{"formula": "TiZrCa2N4", "sg": "P4mm", "xc": "SevenNet-l3i5 (machine-learned potential)", "volume [A^3/atom]": 15.0}
{"formula": "SnHfSi2O8", "sg": "P2/m", "xc": "PET-OMAD-S (machine-learned potential)", "G_Hill [GPa]": 132.5, "Hill-averaged Young's modulus [GPa]": 336.6, "ν_H": 0.271, "polycrystalline longitudinal sound velocity [km s⁻¹]": 7.956, "polycrystalline transverse sound velocity [km s⁻¹]": 4.463, "Debye temperature (elastic) [K]": 686.0}
{"formula": "Zr3MgP", "sg": "Pm-3m", "xc": "DFT (LDA)", "enthalpy of formation [eV atom⁻¹]": -0.35}
{"formula": "GaInTiY", "sg": "F-43m", "xc": "DFT-HSE06", "remark": "not the ground state", "net magnetic moment μ [μB per atom]": 0.47}
{"formula": "TlMgLiO3", "sg": "Imm2", "xc": "DFT-PBEsol", "volume [A^3/atom]": 11.1}
{"formula": "Sc4PAsBi2", "sg": "P2/m", "case": "applied [010]–[001] shear of +5.4%", "xc": "DFT-r2SCAN", "remark": "without LO-TO splitting", "maximum zone-center phonon frequency (no LO-TO splitting) [cm-1]": 290}
{"formula": "TaHf2C2N", "sg": "I4mm", "xc": "EV93", "mean density of states in a window of roughly ±0.2 eV centred on E_F [states/eV per atom]": 0.253, "Drude ħω_p (rms average over x, y and z) [eV]": 6.299, "intraband plasma frequency ω_p (E ∥ ab) [eV]": 7.026, "unscreened plasma frequency along c [eV]": 4.506, "ρ × λ (directional average) [10⁻¹⁶ Ω m²]": 10.63, "in-plane ρ_0 × λ (⊥ c) [10⁻¹⁶ Ω m²]": 8.832}
{"formula": "InSb-IV", "sg": "Cmcm", "case": "+2.4% [001] uniaxial strain, lateral dimensions fixed", "lab value": "unstrained InSb (zinc blende, F-43m): highest zone-centre phonon 180 cm⁻¹ (Raman spectroscopy)", "xc": "DFT-PBEsol", "remark": "without LO-TO splitting", "maximum zone-center phonon frequency (no LO-TO splitting) [cm-1]": 135}